DFT results

| Formula | Symmetry | Case | Method | Remark | Result | expt. |
|---|---|---|---|---|---|---|
| Sc3SnC | Pm-3m | - | GGA-PBE | - | density ρ 4.729 g/cm^3; mean NN distance 2.455 Å; lattice parameter a 4.535 Å; mean Sn-site bond distance (CN = 12) 3.207 Å | a = 4.516 Å (cubic antiperovskite) |
| InGa3Al2P6 | P3m1 | - | r²SCAN | - | density ρ 3.683 g/cm^3; mean NN distance 2.379 Å; lattice parameter a 3.897 Å; c 19.32 Å; mean P-site bond distance (CN = 4) 2.398 Å | - |
| CaSrSn2O6 | P4/mmm | - | GGA-PBE | - | density ρ 5.600 g/cm^3; mean NN distance 2.208 Å; lattice parameter a 4.089 Å; c 8.177 Å; mean Ca-site bond distance (CN = 12) 2.874 Å | - |
| SnWTe4 | P-6m2 | - | rev-vdW-DF2 | - | density ρ 8.005 g/cm^3; mean NN distance 2.918 Å; lattice parameter a 3.611 Å; c 14.93 Å; mean Te-site bond distance (CN = 3) 2.918 Å | - |
| Hg2PF | R3m | under 3 GPa | GGA-PBEsol | - | density ρ 10.33 g/cm^3; mean NN distance 2.477 Å; shortest P–neighbor distance in the first coordination shell 2.456 Å; maximum first-shell P–neighbour separation r_max 2.514 Å; relative change in volume ΔV/V_0 -21.55 % | - |
| K2CuNbO4 | P-6m2 | - | GGA-PBEsol | - | density ρ 4.039 g/cm^3; mean NN distance 2.082 Å; lattice parameter a 3.499 Å; c 11.58 Å; mean K-site bond distance (CN = 3) 2.497 Å | - |
| dhcp Pd | - | initial space group P63/mmc | GGA-PBE | - | density ρ 11.53 g/cm^3; mean NN distance 2.779 Å; lattice parameter a 2.779 Å; c 9.169 Å; d_min(Pd–any atom) 2.779 Å | Pd (Fm-3m): density = 12 g/cm³ (near STP) |
| Ge2ScSbTe5 | R3m | - | rev-vdW-DF2 | - | density ρ 5.848 g/cm^3; mean NN distance 2.884 Å; lattice parameter a 4.184 Å; c 53.37 Å; mean Sc-site bond distance (CN = 6) 2.944 Å | - |
| BaCaZr2O6 | P4/mmm | - | GGA-PBEsol | - | density ρ 5.316 g/cm^3; mean NN distance 2.229 Å; lattice parameter a 4.146 Å; c 8.286 Å; mean Ca-site bond distance (CN = 12) 2.890 Å | - |
| SnHgMn2 | Pmmm | - | GGA-PBE | not the ground state | density ρ 9.826 g/cm^3; mean NN distance 2.900 Å; lattice parameter a 3.110 Å; unit cell dimension b 3.880 Å; c 6.011 Å; mean Sn-site bond distance (CN = 10) 2.917 Å | - |
| rocksalt YbSe | - | - | GGA-PBE | - | density ρ 8.131 g/cm^3 | - |
| Ta2Si3C4Ge | P3m1 | - | rev-vdW-DF2 | - | density ρ 7.298 g/cm^3; mean NN distance 2.000 Å; lattice parameter a 3.100 Å; c 15.50 Å; mean first-shell distance ⟨R⟩ for the Ta site 2.071 Å | - |
| α-Sn | Fd-3m | - | DFT-LDA | doubtful | density ρ 5.810 g/cm^3 | density = 5.75 g/cm³ (grey, diamond, 298 K) |
| AlKRb2F6 | Fm-3m | - | GGA-PBEsol | - | density ρ 3.564 g/cm^3; mean NN distance 2.148 Å; lattice parameter a 8.681 Å; mean K-site bond distance (CN = 6) 2.513 Å | density = 3.554 g/cm³ (elpasolite, single crystal, 293 K, X-ray density, single-crystal X-ray diffraction), a = 8.689 Å (elpasolite (ordered double perovskite), single crystal, 293 K, single-crystal X-ray diffraction) |
| γ-Ge3N4 | Fd-3m | +1.5% uniaxial strain along [001] | GGA-PBEsol | - | density ρ 6.445 g/cm^3; mean NN distance 1.932 Å; shortest N–neighbor distance in the first coordination shell 1.909 Å; maximum first-shell N–neighbour separation r_max 2.016 Å; avg. transverse strain ε_T -0.439 % | unstrained Ge3N4 (γ, spinel, Fd-3m): density = 6.57 g/cm³ |
| Zr2MoCN2 | P3m1 | - | GGA-PBEsol | - | density ρ 7.765 g/cm^3; mean NN distance 2.209 Å; lattice parameter a 3.193 Å; c 7.712 Å; mean Zr-site bond distance (CN = 6) 2.265 Å | - |
| GaSc3Y4N8 | P2/m | - | GGA-PBEsol | - | density ρ 5.556 g/cm^3; mean NN distance 2.276 Å; lattice parameter a 5.697 Å; unit cell dimension b 3.280 Å; c 10.88 Å; ∠(a, c) of the conventional cell 98.73 ° | - |
| Ga2InSb3 | Cmc2_1 | - | GGA-PBEsol | - | density ρ 5.631 g/cm^3; mean NN distance 2.675 Å; lattice parameter a 13.20 Å; unit cell dimension b 7.630 Å; c 7.254 Å; mean Sb-site bond distance (CN = 4) 2.707 Å | - |
| Hf2Al3C2N3 | Imm2 | - | r²SCAN | - | density ρ 8.150 g/cm^3; mean NN distance 2.113 Å; lattice parameter a 3.077 Å; unit cell dimension b 4.356 Å; c 15.33 Å; mean Al-site bond distance (CN = 6) 2.142 Å | - |
| alpha2-GaTi3 | - | - | GGA-PBEsol | - | density ρ 5.629 g/cm^3; mean NN distance 2.764 Å; lattice parameter a 5.625 Å; c 4.593 Å; mean Ga-site bond distance (CN = 12) 2.803 Å | a = 5.75 Å (Ni3Sn type) |
| Ge3Hf3N8 | C2 | - | GGA-PBEsol | - | density ρ 8.356 g/cm^3; mean NN distance 1.888 Å; lattice parameter a 9.493 Å; unit cell dimension b 7.529 Å; c 6.652 Å; ∠(a, c) of the conventional cell 133.7 ° | - |
| NbCuKN2 | P-4m2 | - | GGA-PBEsol | - | density ρ 4.431 g/cm^3; mean NN distance 2.215 Å; lattice parameter a 3.669 Å; c 6.225 Å; mean Nb-site bond distance (CN = 4) 2.056 Å | - |
| SnVTe4 | P-3m1 | - | PBE+D3(BJ) | - | density ρ 6.857 g/cm^3; mean NN distance 2.829 Å; lattice parameter a 3.957 Å; c 12.14 Å; mean Te-site bond distance (CN = 3) 2.829 Å | - |
| Cd7S2Se5 | R3m | - | GGA-PBE | - | density ρ 5.145 g/cm^3; mean NN distance 2.638 Å; lattice parameter a 4.330 Å; c 74.30 Å; mean Cd-site bond distance (CN = 4) 2.653 Å | - |
| AuAgSe | Cmcm | - | GGA-PBEsol | - | density ρ 9.775 g/cm^3; mean NN distance 2.538 Å; lattice parameter a 4.469 Å; unit cell dimension b 7.783 Å; c 7.499 Å; mean Se-site bond distance (CN = 4) 2.541 Å | - |
| ZnSiAs2 | P3m1 | - | GGA-PBEsol | - | density ρ 4.666 g/cm^3; mean NN distance 2.365 Å; lattice parameter a 3.928 Å; c 6.480 Å; mean first-shell distance ⟨R⟩ for the As site 2.450 Å | ZnSiAs2 (chalcopyrite, I-42d): density = 4.7 g/cm³ |
| Mg2PbSSe2 | P-3m1 | - | GGA-PBE | - | density ρ 5.414 g/cm^3; mean NN distance 2.786 Å; lattice parameter a 3.973 Å; c 10.00 Å; mean Mg-site bond distance (CN = 6) 2.735 Å | - |
| ZrO2 | Pca21 | - | GGA-PBE | - | density ρ 5.880 g/cm^3; mean NN distance 2.076 Å; lattice parameter a 5.324 Å; unit cell dimension b 5.098 Å; c 5.128 Å; mean Zr-site bond distance (CN = 7) 2.179 Å | a = 5.26, b = 5.068, c = 5.077 Å (diffraction, on the paper's own axes); ZrO2 (phase not stated): density = 6.1 g/cm³ (ceramic, approximate value) |
| NiMoWAl | F-43m | - | GGA-PBE | - | density ρ 10.52 g/cm^3; mean NN distance 2.656 Å; lattice parameter a 6.133 Å; mean Al-site bond distance (CN = 8) 2.656 Å | - |
| KCuF2 | P4/mmm | - | GGA-PBE | - | density ρ 3.707 g/cm^3; mean NN distance 2.477 Å; lattice parameter a 3.566 Å; c 4.954 Å; mean K-site bond distance (CN = 2) 2.477 Å | - |
| Zr2PbBaO6 | Pmm2 | - | GGA-PBE | - | density ρ 6.841 g/cm^3; mean NN distance 2.202 Å; lattice parameter a 4.217 Å; unit cell dimension b 8.425 Å; c 4.256 Å; mean Ba-site bond distance (CN = 4) 2.913 Å | - |
| Al | - | initial space group I4/mmm | GGA-PBE | - | density ρ 2.726 g/cm^3; mean NN distance 2.854 Å; lattice parameter a 4.036 Å; d_min(Al–any atom) 2.854 Å | density = 2.7 g/cm³ (cubic, 293 K), a = 4.05 Å (fcc, 298 K, X-ray diffraction) |